- MoNi2Si2 (space group P4/mbm): r2SCAN lattice constant a 6.733 Å, lattice constant c 2.611 Å, density 7.563 g/cm³, mean distance to the nearest neighbour 2.404 Å, shortest distance between two atoms 2.364 Å
- InSiS3 (space group P-31m), Al substituting for Si, 1 in 6: HSE06+D3(BJ) computed widest gap near the Fermi level 0.958 eV, computed gap between filled and empty levels 0.958 eV, net spin moment of the cell 1 μB, largest spin moment on one atom 0.149 μB
- tetragonal TaMo (space group #99), neutral V(Mo) center (next to 9 Mo and 5 Ta), supercell size: 24 atoms, chemical potential limit: Ta-rich: PET-MAD-S 1.6 (machine-learned potential) defect formation energy 3.17 eV
- tetragonal SrPt2Zn4 (space group #136): PBEsol (remark: without LO-TO splitting) top optical phonon 203 cm-1
- tetragonal YMnCrSi2 (space group #119), Cu(Mn) center, 1/5 substitution: MS1 (remark: doubtful: it includes the strain energy of another functional's geometry) substitution energy 0.40 eV
- HfMo2O8 (space group P-3m1): LDA (remark: doubtful: it includes the strain energy of another functional's geometry) energy of formation -2.66 eV/atom
- InAl4AsSb2P2 (space group Imm2): PBEsol hole mass (harmonic mean over directions) 0.311 m_e, energy of mixing from InAl4AsSb4 and InAl4AsP4 in the Imm2 structure 38.01 meV/atom
- orthorhombic Pu (plutonium) (space group #70), (010) face, 12.4 Å thin film: optB86b-vdW density of states within about 0.2 eV of the Fermi level 2.615 states/eV per atom
- cubic Fe3O4 (ferroferric oxide) (space group #227), Mo(Fe) center (4-fold site), 1/12 substitution: HISS net spin moment of the cell 48 μB, largest spin moment on one atom 4.122 μB
- M-yttrium tantalate (space group #15), Fe(Ta) center, 1/4 substitution: HISS computed widest gap near the Fermi level 2.975 eV, computed gap between filled and empty levels 2.975 eV, net spin moment of the cell 3 μB, largest spin moment on one atom 2.799 μB; vs experiment: undoped YTaO4 (C2/c): optical gap 5.0 eV (single crystal, absorption edge from Tauc plots of polarized transmittance)
- trigonal ZrNi6Ge6 (space group #162), Ga(Ge) center (site 2 of 3), 1/18 substitution: optB88-vdW density of states within about 0.4 eV of the Fermi level 0.641 states/eV per atom
- monoclinic CdZn4Se2Te3(010) surface (space group #8), 4.2 Å thin film: optB88-vdW ionization energy 5.70 eV
- tetragonal Cu4MnTe4 (space group #121): TM net moment 0.38 μB/atom
- trigonal Pd2TeSe6(0001) surface (space group #162), 4.8 Å thin film: MVS ionization energy 5.59 eV
- rhombohedral NaRuF6 (space group #148), Rh(Ru) center, 1/4 substitution: WC (remark: doubtful) net spin moment of the cell 7.001 μB, largest spin moment on one atom 1.984 μB
- monoclinic La2Ir2Au (space group #10): HSE06 computed band gap 0.00 eV